Computed values

Calculations on fcc Ru with PBE yield a DOS near EF (about ±0.2 eV) of 1.105 states/eV per atom and a Fermi-surface average of vF of 6.733 10⁵ m/s. With GLLB-SC, we obtain for ScTaO4 (I-4m2) (+3% uniaxial strain along [100]) an electron effective mass of 0.66 m₀. Calculations on Sr2MnMoO6 (Fm-3m) (at 4.5 GPa) with PBE (remark: doubtful) yield a calculated electronic band gap of 0.0 eV. With PBEsol, we obtain for ordered AlP0.25As0.75 (Pc) a hole effective mass mh* harmonically averaged over directions of 0.258 m₀. Calculations on GeC (P63/mmc) with HSE06 yield a calculated smallest direct gap of 1.961 eV. With r²SCAN, we obtain for TlZn3PAs2 (P-6m2) a V/N of 22 Å³ per atom. Calculations on FeCoC2O6 (R-3) (-2.4% biaxial strain in the (0001) plane) with LDA yield an out-of-plane strain ε⊥ for the (0001) orientation of 3.313 %. With PBEsol, we obtain for TiHfCO (R3m) (remark: without LO-TO splitting) a highest phonon wavenumber at q = 0 (without LO–TO splitting) of 676 1/cm. Calculations on Au7TlO4 (C2/m) with SevenNet-l3i5 (machine-learned potential) yield a B0 of 57 GPa. Calculations on In2Ga2AlN5 (Imm2) (+2% biaxial strain in the (001) plane, other dimensions held) with PBEsol yield a calculated smallest direct gap of 0.724 eV. With r²SCAN, we obtain for VAg2NaF6 (P21/c) a maximum site-projected spin moment of 1.860 μ_B. Calculations on Al2SbAs (P3m1) with PBE yield a lowest q = 0 optical phonon frequency ν_opt (minus sign if imaginary) of 56.30 1/cm. With PBE, we obtain for Na2InPb (F-43m) (remark: doubtful) a lowest q = 0 optical phonon frequency ν_opt (minus sign if imaginary) of -70.79 1/cm. With GW (G0W0@PBE), we obtain for orthorhombic GeS (Pnma) (under uniaxial strain of -2% in the [010] direction) a calculated smallest direct gap of 1.465 eV. As measured, unstrained GeS (Pnma) has a smallest direct gap of 1.6 eV (single crystal, room-temperature absorption). With GW (G0W0@PBE), we obtain for Mg2CaSb2 (P-3m1) a calculated electronic band gap of 1.5 eV. Calculations on Pb2LaBa3 (Immm) with PBE yield a V/N of 44 Å³ per atom. Calculations on ordered Sn0.25Ge0.75S0.25Se0.75 (Pm) with LDA yield an electron effective mass of 0.32 m₀. With PBE, we obtain for ordered Ta0.75Nb0.25As0.75P0.25 (C2) (ε_biax = +2.4% in the (001) plane) a maximum first-shell bond length around arsenic of 2.715 Å and an out-of-plane strain ε⊥ for the (001) orientation of -0.955 %. Calculations on ZnTe (P6422) (ε_biax = +1.5% in the (0001) plane) with MACE-MPA-0 (machine-learned potential) yield a strain energy of 2.407 meV atom⁻¹ and a direction-averaged in-plane stress σip (positive for tension) of 0.962 GPa. Calculations on Si3GeSn2 (Imm2) with PBEsol yield a V/N of 25 Å³ per atom. Calculations on SnCu4As4 (P-43m) with r²SCAN yield a formation energy of 0.1 eV atom⁻¹. With LDA, we obtain for Ba2PCl (R-3m) (under uniaxial strain of +4.5% in the [1-100] direction) (remark: without LO-TO splitting) a highest phonon wavenumber at q = 0 (without LO–TO splitting) of 214 1/cm. With r²SCAN, we obtain for CuPbOS (Pmmm) (remark: doubtful) a DOS near EF (about ±0.2 eV) of 0.348 states/eV per atom. With optB88-vdW, we obtain for cubic perovskite BaLiF3 (sheared by +1.5% between the [110] and [001] axes) (remark: without LO-TO splitting) a highest phonon wavenumber at q = 0 (without LO–TO splitting) of 374 1/cm.